crystal; symmetry; system; functional; mean atomic volume [Å^3/atom]; experimental value
C2H3HgClN; P21/m, monoclinic; -; rev-vdW-DF2; 13.3; -
SnHf2; I4/mmm, tetragonal; (001) in-plane biaxial strain of +3%; HSE06 hybrid DFT; 22.6; -
Co2LuAs2; I4/mmm, tetragonal; -; r2SCAN meta-GGA; 15.2; -
C12H16Cl2CuN4O8; P-1, triclinic; -; r2SCAN+D3(BJ); 9.5; volume 10.03 Å³/atom (296 K, diffraction)
BiCuSr; P-6m2, hexagonal; -; HSE06 hybrid DFT; 28.4; -
In3B2N5; C2/m, monoclinic; -; DFT (PBEsol); 11.8; -
In6Zr; Fm-3m, cubic; -; OFR2; 24.7; -
CrB-type VB; -; under uniaxial strain of -3% in the [010] direction; PET-OMAD-S (machine-learned potential); 8.7; unstrained VB (Cmcm): volume 9.16 Å³/atom (295 K, diffraction)
TiPdSi2; Pmmm; -; AM05; 13.8; -
CuCoNb2; I4/mmm, tetragonal; under uniaxial strain of -1.5% in the [110] direction; r2SCAN meta-GGA; 14.3; -
Ti2Sr2As2OF2; I4/mmm, tetragonal; -; DFT (PBEsol); 17.3; -
GaNi6Mn; P4/mmm, tetragonal; under uniaxial strain of -2.4% in the [001] direction; SevenNet-0 (machine-learned potential); 11.2; -
C2CdN2; P42/mnm, tetragonal; -; rVV10; 19.4; -
ordered SnS0.5Te0.5; R-3m, rhombohedral; -; rev-vdW-DF2; 28.2; -
InAlS3; R3m, rhombohedral; -; r2SCAN+D3(BJ); 21.4; -
ordered ZnS0.2Te0.8; I-4, tetragonal; -; DFT (PBEsol); 26.0; -